DFT results

DFT-PBEsol predicts that Al1 Ca1 Cu2 (space group P6_3/mmc, no. 194) has a C33 of 75.86 GPa, a C44 of 18.32 GPa, a Poisson's ratio (Voigt–Reuss–Hill average) of 0.269, a vL (polycrystal) of 4.892 km s⁻¹, a transverse elastic wave velocity in the polycrystal of 2.750 km s⁻¹ and a θD from the mean sound velocity of 342.9 K. In experiments on CdGeP2 (I-42d), the Debye temperature is 340 K. DFT-PBEsol gives chalcopyrite CdGeP2 (space group I-42d) a C33 of 98.97 GPa, a C44 of 49.51 GPa, a Poisson's ratio (Voigt–Reuss–Hill average) of 0.285, a vL (polycrystal) of 5.151 km s⁻¹, a transverse elastic wave velocity in the polycrystal of 2.827 km s⁻¹ and a θD from the mean sound velocity of 334.0 K. DFT-PBEsol gives VCo3Zn2 (space group P4/mmm) a C33 of 269.9 GPa, a C44 of 111.4 GPa, a Poisson's ratio (Voigt–Reuss–Hill average) of 0.319, a vL (polycrystal) of 6.014 km s⁻¹, a transverse elastic wave velocity in the polycrystal of 3.103 km s⁻¹ and a θD from the mean sound velocity of 460.8 K. DFT-PBEsol gives Na2BaSnBr6 (space group R3) a C33 of 19.92 GPa, a C44 of 7.33 GPa, a Poisson's ratio (Voigt–Reuss–Hill average) of 0.358, a vL (polycrystal) of 2.503 km s⁻¹, a transverse elastic wave velocity in the polycrystal of 1.178 km s⁻¹ and a θD from the mean sound velocity of 122.3 K. DFT-PBEsol gives Au1 Ti1 W1 (space group P-3m1, no. 164) a C33 of 313.0 GPa, a C44 of 63.26 GPa, an isotropically averaged Drude plasma energy of 3.616 eV, a Drude plasma frequency for light polarized in the basal plane of 3.152 eV, an unscreened plasma frequency along c of 4.400 eV and a directionally averaged resistivity–mean free path product of 12.73 10⁻¹⁶ Ω m². DFT (LDA) predicts that S1 Se1 Te2 Zn4 (space group I-42m, no. 121) has a C33 of 89.03 GPa, a C44 of 38.94 GPa, an ω_max(Γ) of the simulation cell of 292.4 1/cm, a Poisson's ratio (Voigt–Reuss–Hill average) of 0.303, a vL (polycrystal) of 4.346 km s⁻¹ and a transverse elastic wave velocity in the polycrystal of 2.308 km s⁻¹. DFT-PBEsol predicts that Ca1 La2 Li3 (space group P4/mmm, no. 123) has a C33 of 29.07 GPa, a C44 of 19.37 GPa, a Poisson's ratio (Voigt–Reuss–Hill average) of 0.255, a vL (polycrystal) of 3.377 km s⁻¹, a transverse elastic wave velocity in the polycrystal of 1.936 km s⁻¹ and a θD from the mean sound velocity of 209.7 K. DFT-PBEsol predicts that Ir1 Mo2 Si3 (space group P4/mmm, no. 123) has a C33 of 359.6 GPa, a C44 of 68.81 GPa, a Poisson's ratio (Voigt–Reuss–Hill average) of 0.381, a vL (polycrystal) of 5.833 km s⁻¹, a transverse elastic wave velocity in the polycrystal of 2.558 km s⁻¹ and a θD from the mean sound velocity of 361.8 K. DFT-PBEsol gives Ag2Rh5 (space group I4/mmm) a C33 of 292.6 GPa, a C44 of 105.3 GPa, a Poisson's ratio (Voigt–Reuss–Hill average) of 0.298, a vL (polycrystal) of 5.402 km s⁻¹, a transverse elastic wave velocity in the polycrystal of 2.900 km s⁻¹ and a θD from the mean sound velocity of 396.6 K. DFT-PBEsol predicts that CaScAu2Pb2 (space group P-3m1) (remark: doubtful: it relaxed to a cell whose proportions differ from the given one's by over 8%) has a C33 of 56.72 GPa, a C44 of 21.96 GPa, a Poisson's ratio (Voigt–Reuss–Hill average) of 0.365, a vL (polycrystal) of 2.774 km s⁻¹, a transverse elastic wave velocity in the polycrystal of 1.278 km s⁻¹ and a θD from the mean sound velocity of 150.1 K. DFT-PBEsol predicts that C1 Ca1 Sn1 Y2 (space group P4/mmm, no. 123) has a C33 of 153.4 GPa, a C44 of 55.22 GPa, an isotropically averaged Drude plasma energy of 1.531 eV, a Drude plasma frequency for light polarized in the basal plane of 1.456 eV, an unscreened plasma frequency along c of 1.671 eV and a directionally averaged resistivity–mean free path product of 95.86 10⁻¹⁶ Ω m². DFT-PBEsol predicts that NbMoSi4 (space group P4/mmm) has a C33 of 458.6 GPa, a C44 of 201.4 GPa, an isotropically averaged Drude plasma energy of 3.641 eV, a Drude plasma frequency for light polarized in the basal plane of 4.156 eV, an unscreened plasma frequency along c of 2.288 eV and a directionally averaged resistivity–mean free path product of 21.93 10⁻¹⁶ Ω m². DFT-PBEsol gives SrPbF6 (space group R-3) a C33 of 112.9 GPa, a C44 of 9.99 GPa, a Poisson's ratio (Voigt–Reuss–Hill average) of 0.332, a vL (polycrystal) of 3.261 km s⁻¹, a transverse elastic wave velocity in the polycrystal of 1.634 km s⁻¹ and a θD from the mean sound velocity of 228.7 K. GFN1-xTB (tight binding) predicts that Mo3 S3 Se2 Te1 (space group P3m1, no. 156) (remark: doubtful: it relaxed to a cell whose proportions differ from the given one's by over 8%) has a C33 of 97.50 GPa, a C44 of 15.65 GPa and a Poisson's ratio (Voigt–Reuss–Hill average) of 0.271. rVV10 gives Hf2ZrS3Se3 (space group P3m1) a C33 of 42.92 GPa, a C44 of 10.29 GPa and a Poisson's ratio (Voigt–Reuss–Hill average) of 0.238. hybrid DFT (HSE06) predicts that Pt3 Si2 Zr1 (space group P6/mmm, no. 191) has a C33 of 381.4 GPa, a C44 of 34.67 GPa, a Poisson's ratio (Voigt–Reuss–Hill average) of 0.410, a vL (polycrystal) of 4.562 km s⁻¹, a transverse elastic wave velocity in the polycrystal of 1.778 km s⁻¹ and a θD from the mean sound velocity of 238.1 K.